Simulation summary

formula & symmetry & system & method & calculated band gap [eV] & experiment \\
\hline
tetragonal Mg$_{2}$NiPd & P4/mmm, tetragonal & - & PBEsol & 0.00 & - \\
trigonal Al$_{3}$As$_{2}$GaP$_{2}$ & P3m1, trigonal & - & LAK & 2.06 & - \\
monoclinic AlInN$_{6}$Sc$_{4}$ & C2/m, monoclinic & - & DSH & 2.39 & - \\
AgSi & Immm & - & PBEsol & 0.00 & - \\
tetragonal Al$_{2}$AsIn$_{2}$P$_{3}$ & P-4m2, tetragonal & - & B3LYP & 2.40 & - \\
cubic Ag$_{2}$H$_{6}$LiRh & Fm-3m, cubic & - & HISS & 3.62 & - \\
K2Al2Se3Te & C2 & on the lattice of Ag2Al2Se3Te & HSE06 & 2.86 & - \\
Ge4As3P & I4mm & - & PBEsol & 0.00 & - \\
cubic Mg$_{3}$NSb & Pm-3m, cubic & - & HSE06 & 1.39 & Mg3NSb (Pm-3m): smallest direct gap = 1.3 eV (film, 295 K, optical absorption onset) \\
tetragonal Pd$_{2}$Ti & I4/mmm, tetragonal & - & WC+SOC & 0.00 & - \\
rhombohedral Al$_{4}$As$_{3}$In$_{3}$P$_{4}$ & R3m, rhombohedral & cell parameters taken from In$_{3}$Al$_{4}$P$_{4}$Sb$_{3}$ & PBEsol & 0.18 & - \\
orthorhombic AgCNS & Pnnm & - & M05-2X & 6.10 & AgCNS (C2/c): band gap = 3.4 eV (powder, nanostructure, diffuse reflectance) \\